First-principles data

| Crystal | Space group | Case | Method | Result | measured |
|---|---|---|---|---|---|
| Ta3Os3BeSi2 | P-62m | - | r2SCAN meta-GGA | energy of formation -0.5 eV per atom | - |
| CaNi3 | R-3m | - | DFT (PBE) | bulk modulus 106 GPa | - |
| YAu2Si2 | I4/mmm | NM calculation | r2SCAN meta-GGA | energy of formation -0.6 eV per atom | - |
| CsBaF3 | R3c | element: F, temperature: 600, vacancies: 2 | PET-MAD, by classical dynamics | activation energy of F's diffusion with 2% of its sites empty, in dynamics under a universal potential 0.30 eV | - |
| ZnFe3O6 | R-3 | - | r2SCAN+U | density 5.39 g/cm³; energy above competing phases 80 meV/atom; states at Fermi level 0.30 per eV per atom | - |
| Gd2UO3N2 | R-3m | - | r2SCAN meta-GGA | density 9.70 g/cm³; energy above competing phases 66 meV/atom; cohesive energy 6.80 eV/atom | - |
| Na2SrCuF7 | Cmmm | - | Slack's formula on r2SCAN's elastic constants | lattice thermal conductivity at 300 K by Slack's formula 3.7 W/(m K) | - |
| Hf2TeBr6 | C2/m | NM calculation | r2SCAN+rVV10 | volume 32 Å³ per atom | - |
| AlF3 | I-42d | - | r2SCAN meta-GGA | volume 10 Å³ per atom | AlF3 (R-3c): volume = 10.90 Å³/atom (diffraction) |
| Ba2AsI2 | C2/m | - | r2SCAN+rVV10 | density 4.48 g/cm³; cohesive energy 3.79 eV/atom | - |
| PdBrCl | Pc | - | r2SCAN+rVV10 | energy of formation -0.5 eV per atom | - |
| LiCuO2 | R-3m | - | HSE06+D3 | volume 8 Å³ per atom | - |
| FeCrO3 | R-3 | - | DFT (PBE) | volume 10 Å³ per atom | - |
| Cs5FeO4 | Cmc21 | - | r2SCAN+rVV10 | energy of formation -1.5 eV per atom | - |
| LiCaCuF6 | P-31c | - | r2SCAN meta-GGA | volume 12 Å³ per atom | - |
| CeBeB5 | I4/mmm | - | r2SCAN meta-GGA | calculated band gap 0.0 eV | - |
| Mg3Au2In4 | I4/mmm | - | DFT (PBE) | volume 23 Å³ per atom | - |
| WMoO6 | P4mm | - | r2SCAN meta-GGA | net moment 0.0 μB per atom | - |
| Cs2EuMg2Te4 | Ima2 | - | DFT (PBE) | largest atomic moment 6.88 μB; magnetisation 0.21 T; lead of parallel spins over the best other order 0.0 meV per magnetic atom | - |
| ThVH4 | I41/amd | - | r2SCAN meta-GGA | volume 10 Å³ per atom | - |
| Ca2Os2O7 | Fd-3m | - | r2SCAN meta-GGA | energy of formation -2.0 eV per atom | - |
| Si4As2S11 | Cm | - | r2SCAN meta-GGA | calculated band gap 2.6 eV | - |
| SrSiH6 | C2/c | - | DFT (PBE) | net moment 0.0 μB per atom | - |
| HfMo4Si3 | C2/m | - | DFT (PBE) | energy of formation -0.5 eV per atom | - |
| layered LiCrO2 | R-3m | double counting: following, kelvin: 600 | PBEsol+DMFT at 600 K, paramagnetic | gap of the paramagnet by DMFT 2.9 eV; paramagnet's largest lasting local moment along one axis by DMFT 2.9 μB; largest instantaneous local moment along one axis by DMFT 3.04 μB | - |
| LiOH | P1 | - | r2SCAN meta-GGA | energy of formation -1.6 eV per atom | LiOH (P4/nmm): formation enthalpy = -1.6833 eV/atom (298 K) |
| MgMnS2 | Pbcn | - | r2SCAN meta-GGA | largest altermagnetic splitting 0.53 eV; mean altermagnetic splitting 0.097 eV; lead of the best altermagnetic order over the best other 17.2 meV per magnetic atom | - |
| Sc2InCl3F4 | Immm | - | r2SCAN+rVV10 | volume 23 Å³ per atom | - |
| Mg(SO3F)2·2H2O | P-1 | - | r2SCAN+rVV10, under hydrostatic pressure | bulk modulus under hydrostatic pressure 15 GPa | - |
| ThPt2Si2 | P4/nmm | - | r2SCAN meta-GGA | density 12.56 g/cm³; energy above competing phases -110 meV/atom; cohesive energy 6.52 eV/atom; states at Fermi level 0.29 per eV per atom | - |
| MoICl6 | C2/m | - | r2SCAN+U+rVV10 | net moment 0.0 μB per atom | - |
| YAgSe2 | P212121 | - | r2SCAN+rVV10 | net moment 0.0 μB per atom | - |